DFT results

Within DFT (r2SCAN), elpasolite Rb₂NaScF₆ is found to have a density of 3.731 g/cm^3, an average nearest-neighbour interatomic distance of 2.248 angstrom, a lattice parameter a of 8.564 angstrom and an avg. NN distance at the Na site (6 neighbors) of 2.259 angstrom. Experimentally, it has a = 8.61 Å (powder X-ray diffraction).